Computed values

* Sr2SnO4 (P42/ncm), Ru substituting for Sn, 1 in 4: r2SCAN+D3(BJ) theoretical largest eigenvalue gap in the neighborhood of the Fermi level 0.814 eV, theoretical ε(lowest unoccupied) − ε(highest occupied) 0.431 eV [measured: undoped Sr2SnO4 (Cmce): optical gap = 4.6 eV (roughly, at an unstated temperature, by optical absorption)]
* Ti4Ru5Si (P4/mmm), (101) surface, 11.9 Å film: HSE06 electronic density of states near the Fermi level (within about 0.2 eV) 0.172 states/eV per atom
* Sc4BBi2 (I4/mmm, no. 139): SevenNet-l3i5 (machine-learned potential) elastic modulus C44 17.04 GPa, Poisson's ratio νH in the Hill approximation 0.273, longitudinal sound speed in the polycrystalline material 4.114 km s⁻¹, speed of sound (shear waves, polycrystal) 2.297 km s⁻¹, Debye temperature from elastic constants 266.5 K
* Sr2Au3Ag (Cm), neutral Ag vacancy, 24-atom cell, from the pure elements: optPBE-vdW (remark: doubtful: it includes the strain energy of another functional's geometry) E_form 0.42 eV
* LuCuSi (P6_3/mmc, no. 194), (11-20) slab, 4.1 Å film: HSE06 (remark: doubtful: it includes the strain energy of another functional's geometry) surface energy γ 1.52 J m⁻²
* La3Ga2Ge4 (C2/m, no. 12): r2SCAN atomic volume 23.8 Å³/atom
* IrGaGe2 (Cmcm), (110) surface, 7.1 Å film: HSEsol (remark: doubtful: it includes the strain energy of another functional's geometry) surface energy γ 1.48 J m⁻²
* ScAgTe2 (P-421m): BEEF-vdW (remark: doubtful: it includes the strain energy of another functional's geometry) E_form -0.76 eV per atom
* Ti2Pt2S3Se5 (Pm), neutral S vacancy (site 1 of 3), 24-atom cell, from the pure elements: HSE06+D3(BJ) (remark: doubtful: it includes the strain energy of another functional's geometry) E_form 3.55 eV
* Cu2ZnGeTe4 (I-42m), Co substituting for Zn, 1 in 4: PBEsol (remark: doubtful: two programs disagree under PBEsol) ΔE_sub 1.16 eV
* CrAl, (110) film, about 11 Å thick, with Ga for the outermost Al: PBEsol (remark: doubtful) electronic density of states near the Fermi level (within about 0.2 eV) 0.764 states/eV per atom, degree of spin polarisation around EF 1.61 %, maximum atom-resolved spin moment 2.334 μ_B
* Mg3CdZn2O6 (C222, no. 21), neutral Mg_i, 24-atom cell, from the pure elements: r2SCAN E_form 2.46 eV
* Ti2Mo3 (R-3m, no. 166): PBEsol theoretical band-gap energy 0.00 eV
* Ba3Pt4Zn7 (P-1, no. 2), neutral Zn_i, 28-atom cell: BEEF-vdW electronic density of states near the Fermi level (within about 0.4 eV) 0.442 states/eV per atom
* ordered Ga0.6Al0.4P (Imm2, no. 44), (100) slab, 7.7 Å film: mBEEF (remark: doubtful: it includes the strain energy of another functional's geometry) surface energy γ 0.88 J m⁻²
* ordered InP0.625As0.375 (Cm, no. 8), Ga_In (site 4 of 6), 12.5% Ga: HSE06 theoretical largest eigenvalue gap in the neighborhood of the Fermi level 1.010 eV, theoretical ε(lowest unoccupied) − ε(highest occupied) 1.010 eV